DFT results

| Compound | Symmetry | Case | Method | Remark | Result | measured |
|---|---|---|---|---|---|---|
| cubic Hg₃Se₂Cl₂ | I2₁3 | at the lattice parameters of Hg₃Te₂Cl₂ | hybrid DFT (HSE06) | - | calculated smallest direct gap 2.877 eV | unstrained Hg3Se2Cl2 (I213): band gap 3.2 eV (diffuse reflectance) |
| trigonal Ti₃NbAl₂C₂ | P3m1 | - | DFT (r2SCAN) | without LO-TO splitting | top optical phonon 654 cm⁻¹ | - |
| MgHgSe2 | I-42d | - | PET-OMat-S (machine-learned potential) | without LO-TO splitting | top optical phonon 272 cm⁻¹ | - |
| Co4P4Se3S | R3 | - | hybrid DFT (HSE06) | - | volume 14.0 Å³ per atom | - |
| hexagonal BaIn₂ | P6₃/mmc | - | DFT (PBEsol) | - | volume 31.5 Å³ per atom | - |
| cubic VRhSb | F-43m | external pressure of 2.5 GPa | hybrid DFT (HSE06) | doubtful: the cells may be in different spin or electronic states, so their differences needn't come from the stated change | lowest optical phonon at the zone centre (negative if imaginary) 193.4 cm⁻¹ | - |
| HfZrPd2 | Pmmm | - | DFT (r2SCAN) | - | density of states within about 0.2 eV of the Fermi level 0.778 states/eV per atom; mean Fermi velocity 4.430 10⁵ m/s; resistivity times mean free path, ρλ (mean over directions) 9.447 10⁻¹⁶ Ω m² | - |
| CdZn3O4 | P-4m2 | - | vdW-DF2 | - | energy of formation -1.57 eV per atom | - |
| NaIn3Sb2Te2 | P-4m2 | - | DFT (PBEsol) | - | energy of formation -0.28 eV per atom | - |
| γ-TiAl | P4/mmm | +2.4% shear strain between [001] and [110] | EAM (force field) | - | lowest optical phonon at the zone centre (negative if imaginary) 268.6 cm⁻¹ | - |
| hexagonal SrAuAs | P-6m2 | at the lattice parameters of SrAuP | DFT (r2SCAN) | without LO-TO splitting | top optical phonon 201 cm⁻¹ | - |
| tetragonal Sr₂SSe | P4/mmm | - | optB88-vdW | - | calculated band gap 2.65 eV | - |
| orthorhombic TlPSSe₂ | Immm | - | DFT (LDA) | doubtful: it relaxed to a cell whose proportions differ from the given one's by over 8% | volume 23.8 Å³ per atom | - |
| rhombohedral RbRhTe₂ | R-3m | at the lattice parameters of KRhTe₂ | M06-HF | - | calculated band gap 5.27 eV | - |
| ReRh2 | Cmcm | - | BEEF-vdW | - | volume 14.3 Å³ per atom | - |
| Ti6O | P-31m | +1% uniaxial strain along [11-20] | hybrid DFT (HSE06) | - | volume 15.1 Å³ per atom | unstrained Ti6O (P-31m): volume 15.43 Å³/atom (diffraction) |